Calculations on ordered Ta0.5Nb0.5Ir3 (space group P-6m2) with HSE06 yield a D(E) averaged from about 0.2 eV below to about 0.2 eV above EF of 0.243 states/eV per atom.

Calculations on LaOsSbO6 (space group P312) with CHGNet 0.3.0 (machine-learned potential) yield a min. optical phonon freq. at Γ (imag. as negative) of 80.16 cm⁻¹.

Calculations on Nd2Ru2Al2C (space group C2/m) with PBEsol yield a formation energy of -0.41 eV atom⁻¹.

With HSE06, we obtain for Co2WSi3 (space group P-4m2) (+0.8% biaxial strain in the (001) plane) a mean atomic volume of 13.3 Å^3/atom.

With PBEsol, we obtain for RbMg4As3 (space group P4/mmm) (on the lattice of RbMg4Sb3) a harmonic mean of the directional hole effective masses of 0.758 m0.

Calculations on C4H12F4O2S2Sn2 (space group P-1) (under 4.5 GPa pressure) with rVV10 yield a mean atomic volume of 9.6 Å^3/atom. Measurements on C4H12F4O2S2Sn2 (P-1) at ambient pressure find a volume of 11.90 Å³/atom (100 K, diffraction).

Calculations on SrCaO2 (space group P-3m1) (P-3m1 order with 38% unlike pairs) with r2SCAN yield an E − E(P-3m1 order, 25% unlike pairs) of -0.464 meV atom⁻¹.

With PBEsol, we obtain for MgCd5Se2Te4 (space group P3m1) a formation energy of -0.50 eV atom⁻¹.

With MACE-MPA-0 (machine-learned potential), we obtain for AgPSe (space group Pnma) (remark: without LO-TO splitting) a highest-frequency Γ mode without LO–TO splitting of 402 cm⁻¹.

With PBEsol+SOC, we obtain for CaNiO2 (space group P4/mmm) (at 4 GPa) a D(E) averaged from about 0.2 eV below to about 0.2 eV above EF of 0.602 states/eV per atom and a magnitude of the largest atomic orbital magnetic moment of 0.053 μ_B.

Calculations on ordered Rb0.5Na2.5As (space group Immm) with PBEsol yield a mean atomic volume of 31.3 Å^3/atom.

With HSE06, we obtain for Ta3Cr2Mo4 (space group P-3m1) (+1.5% uniaxial strain along [1-100]) a D(E) averaged from about 0.2 eV below to about 0.2 eV above EF of 0.477 states/eV per atom, a strain-induced change in total energy of 2.069 meV atom⁻¹ and a stress along the uniaxial loading direction (positive for tension) of 2.622 GPa.

Calculations on MnPdO4 (space group P21/c) with AM05 yield a net magnetic moment μ of 0.00 Bohr magnetons per atom.

Calculations on TiSi2O6 (space group C2) (applied [001]–[010] shear of +1.8%) with PBEsol (remark: doubtful) yield a CBM effective mass of 5.78 m0.

With MEAM (force field), we obtain for Mn2FeCo (space group Amm2) (+1% biaxial strain in the (001) plane, other dimensions held) a strain-induced change in total energy of 2.604 meV atom⁻¹ and an average in-plane normal stress (+ tensile, − compressive) of 3.421 GPa.

Calculations on ordered HfS1.5Te0.5 (space group P3m1) with rev-vdW-DF2 yield a mean atomic volume of 23.9 Å^3/atom.

With PET-OMat-S (machine-learned potential), we obtain for CaAl2As2 (space group P63/mmc) a B0 of 57 GPa.

Calculations on IrNiCu9Al (space group P3m1) with PBEsol yield a mean atomic volume of 11.8 Å^3/atom.

Calculations on ordered Mg0.25Cd0.25Zn0.25Hg0.25S (space group Pmm2) with PBEsol+D3(BJ) (remark: without LO-TO splitting) yield a highest-frequency Γ mode without LO–TO splitting of 385 cm⁻¹.

Calculations on AgCu2AsTe4 (space group I-42m) with PET-MAD-S 1.6 (machine-learned potential) yield a B0 of 49 GPa.

Calculations on TiVN2 (space group R-3m) (-1.5% (0001) biaxial strain) with PET-OMat-S (machine-learned potential) yield a mean atomic volume of 9.0 Å^3/atom.

With MS1, we obtain for BaAu3Ni2 (space group P6/mmm) a formation energy of -0.28 eV atom⁻¹.

With AK13, we obtain for C6H9N3S2 (space group P2_1) a calculated smallest direct gap of 2.223 eV.

Calculations on Co12Ag3Pd (space group P-6m2) with PBEsol+DMFT yield a maximum long-time d-shell magnetic moment in the paramagnetic phase of 1.010 μ_B, an instantaneous d-shell moment (maximum over sites) of 1.681 μ_B and a quasiparticle mass enhancement of 2.591.

Calculations on ZnGeO3 (zinc metagermanate) (space group R32) with HSE06 yield a mean atomic volume of 9.8 Å^3/atom.

Calculations on AgCu8 (space group P-31m) (+1% uniaxial strain along [1-100]) with PET-OMat-S (machine-learned potential) yield a mean atomic volume of 12.5 Å^3/atom.

Calculations on Ti2V2C3N (space group R-3m) with HSE06 yield a mean atomic volume of 9.1 Å^3/atom.

With LDA, we obtain for MnMoAs2 (space group Pmn21) (spins parallel) a mean atomic volume of 14.9 Å^3/atom.

With HSE06+BSE, we obtain for CdCN2 (cadmium carbodiimide) (space group P6_3/mmc) a ground-state direct-exciton binding energy of 0.498 eV and a BSE refractive index at 589 nm of 2.120.

Calculations on Ta2SnO6 (space group C2/c) (under 5 GPa pressure) with RS-DDH yield a calculated smallest direct gap of 3.297 eV.

Calculations on Cu6NbVTe8 (space group P-4m2) with MACE-MPA-0 (machine-learned potential) yield a modulus of rigidity (Hill average) of 20.46 GPa, an aggregate Young's modulus Y (VRH) of 49.65 GPa, a C11 of 56.90 GPa, a C12 of 13.98 GPa, a C13 of 15.91 GPa and a C33 of 54.58 GPa.

With PET-OMat-S (machine-learned potential), we obtain for Y2C3 (diyttrium tricarbide) (space group I-43d) (-2% strain applied along the [110] axis) a strain-induced change in total energy of 0.776 meV atom⁻¹ and a stress along the uniaxial loading direction (positive for tension) of -2.692 GPa.